Calculated properties

Cs<sub>3</sub>RhF<sub>6</sub> (C2/m, No. 12), uniaxial strain ∥ [010]: -1% / HSE / computed smallest direct gap: 4.695 eV
CaNb<sub>2</sub>S<sub>6</sub> (C2/m, No. 12), uniaxial strain ∥ [100]: -1% / HSE / computed smallest direct gap: 1.883 eV / energy relative to the unstrained cell: 0.450 meV/atom / uniaxial stress, positive in tension: -0.492 GPa
paratellurite (TeO<sub>2</sub>), +3% biaxial (001) strain at constant perpendicular cell length / HSE06+BSE / binding energy of the lowest direct exciton: 0.506 eV / reflectance at 589 nm: 18.33 % / refractive index at 589 nm: 2.497 [observed: unstrained TeO2 (P41212): refractive index = 2.26 (at 633 nm)]
TlGaF<sub>6</sub> (R-3, No. 148), +3% biaxial (0001) strain at constant perpendicular cell length / QSGW / computed band gap: 8.18 eV
AuCrNNi$_2$ (P4/mmm, no. 123) / GGA-PBEsol (remark: not the ground state) / energy of formation: -0.18 eV per atom
C<sub>6</sub>H<sub>14</sub>P<sub>4</sub>O<sub>4</sub>Te<sub>2</sub> (P-1, No. 2) / mBJ / computed smallest direct gap: 1.023 eV
TiCo<sub>2</sub>Sn (P4/mmm, No. 123), +1% biaxial (001) strain at constant perpendicular cell length / HSE (remark: doubtful) / density of states within about 0.2 eV of the Fermi level: 0.154 states/eV per atom / spin polarisation near the Fermi level: 50.29 % / largest spin moment on one atom: 1.563 μB [observed: unstrained TiCo2Sn (Fm-3m): ordered moment = 1.03 μB (for Co, Moment per Co)]
Hf3Pt4Ge4 (Immm) / PET-OMat-S (machine-learned potential) / volume: 17.3 Å³ per atom